GGA-PBEsol run on MgPbSSe (space group R3m), -1.2% uniaxial strain along [0001] finished: mean transverse strain = 0.408 %
WC run on BaPtGe (space group P213, no. 198) finished: density of states within about 0.4 eV of the Fermi level = 0.297 states/eV per atom
LDA run on Mg6Co2Ag (space group P-3m1, no. 164) finished: calculated band gap = 0.0 eV
r²SCAN run on YMnCuAs2 (space group I-4m2, no. 119) (remark: not the ground state; doubtful: it relaxed to a cell whose proportions differ from the given one's by over 8%) finished: volume = 18 Å³ per atom
N12 run on CaRhCoP2 (space group I-4m2, no. 119), biaxially strained by -0.75% in the (100) plane finished: net magnetic moment = 0.1 μB per atom
EAM (force field) run on Ti2Co3Mg2 (space group R3m) (remark: doubtful: it relaxed to a cell whose proportions differ from the given one's by over 8%) finished: lowest optical phonon at the zone centre (negative if imaginary) = 44.95 cm⁻¹
HSE06 run on Ti3Si5C8 (space group P3m1, no. 156), biaxially strained by +1% in the (11-20) plane finished: calculated smallest direct gap = 1.407 eV, energy relative to the unstrained cell = 2.977 meV/atom, mean in-plane stress, positive in tension = 4.364 GPa
rVV10 run on TaWSSe3 (space group P-3m1, no. 164) (remark: without LO-TO splitting) finished: highest zone-center phonon frequency = 382 cm⁻¹
HSE06 run on Al5N3As2 (space group C2) finished: volume = 14 Å³ per atom
r2SCAN-L run on CaScZn2Ge2 (space group P-3m1, no. 164) (remark: doubtful: it includes the strain energy of another functional's geometry) finished: formation energy = -0.5 eV per atom
MACE-MPA-0 (machine-learned potential) run on BaPdF5 (space group Immm, no. 71), biaxially strained by -0.5% in the (001) plane finished: energy relative to the unstrained cell = 0.415 meV/atom, mean in-plane stress, positive in tension = -0.682 GPa
r2SCAN0 run on UPtCu4 (space group F-43m, no. 216) (remark: doubtful) finished: calculated band gap = 1.3 eV
GGA-PBEsol run on Ti3Sn5 (space group Pmmm, no. 47) finished: density = 7.452 g/cm³, mean distance to the nearest neighbour = 2.862 Å, lattice constant a = 3.971 Å, lattice constant b = 4.028 Å, lattice constant c = 10.27 Å, mean distance from the Sn site to its 12 nearest neighbours = 3.128 Å
MACE-MPA-0 (machine-learned potential) run on Re3SnS4Te4 (space group R3m) finished: lowest optical phonon at the zone centre (negative if imaginary) = 39.17 cm⁻¹
MACE-MPA-0+D3(BJ) (machine-learned potential) run on As4Te3S3 (space group Cm) finished: volume = 25 Å³ per atom
LDA run on W2CoPd2Si4 (space group P3m1, no. 156) finished: volume = 15 Å³ per atom
OFR2 run on Tl2TeCl4Br2 (space group I4/mmm, no. 139) finished: mean electron effective mass = 0.47 electron masses
HSE06 run on In3GaN4 (space group R-3m, no. 166), at p = 2.5 GPa finished: lattice constant a = 3.196 Å, lattice constant c = 31.41 Å, density = 8.430 g/cm³, mean distance to the nearest neighbour = 2.246 Å, shortest distance from N to its first shell of neighbours = 2.177 Å, longest distance from N to its first shell of neighbours = 2.302 Å
r²SCAN run on Hf4Mn (space group Ibam, no. 72), biaxially strained by +0.5% in the (001) plane finished: net magnetic moment = 0.3 μB per atom
HSE06 run on SiGe4C3 (space group I-42m, no. 121), biaxially strained by +3% in the (100) plane finished: calculated smallest direct gap = 0.920 eV, energy relative to the unstrained cell = 21.83 meV/atom, mean in-plane stress, positive in tension = 8.043 GPa
r²SCAN run on Au5In (space group P2/m, no. 10) finished: density of states within about 0.2 eV of the Fermi level = 0.285 states/eV per atom
r²SCAN run on CaTi2O5 (space group P-1, no. 2) finished: volume = 12 Å³ per atom
BLYP run on La3NiAl3Ge2 (space group P-62m, no. 189) (remark: doubtful: it includes the strain energy of another functional's geometry) finished: formation energy = -0.6 eV per atom
HSE06 run on ZnTe (space group P6422, no. 181), biaxially strained by -1% in the (10-10) plane finished: calculated band gap = 1.3 eV [expt.: unstrained ZnTe (sphalerite, F-43m): band gap 2.25 eV (at Γ)]
HSEsol run on WCoNiCu (space group Pmmm, no. 47) finished: calculated band gap = 0.0 eV
HSE06 run on Sn2N2Se (space group P63/mmc, no. 194) finished: calculated band gap = 0.0 eV
LDA run on MgAuSn2 (space group Cmcm, no. 63) finished: volume = 23 Å³ per atom
r2SCAN+D3(BJ) run on SnTe2 (space group P63mc, no. 186), ε_[0001] = +3%, uniaxial finished: density of states within about 0.2 eV of the Fermi level = 0.362 states/eV per atom, energy relative to the unstrained cell = 1.142 meV/atom, uniaxial stress, positive in tension = 0.342 GPa
rMS-RPBEl run on orthorhombic SrCuO2, ε_[001] = -1.2%, uniaxial finished: calculated band gap = 0.0 eV [expt.: unstrained SrCuO2 (Cmcm): band gap 1.42 eV (single crystal, 300 K, polarized absorption)]
r²SCAN run on PbCd2ZnSe4 (space group P1, no. 1) finished: formation energy = -0.7 eV per atom
rVV10 run on CSe2 (space group Pnma, no. 62) finished: volume = 28 Å³ per atom
r²SCAN run on V3In (space group Cmcm) finished: density of states within about 0.2 eV of the Fermi level = 0.742 states/eV per atom, shear modulus (Hill average) = 65.97 GPa, Young's modulus (Hill average) = 171.4 GPa, Poisson's ratio (Hill average) = 0.299, longitudinal speed of sound in a polycrystal = 5.622 km/s, transverse speed of sound in a polycrystal = 3.008 km/s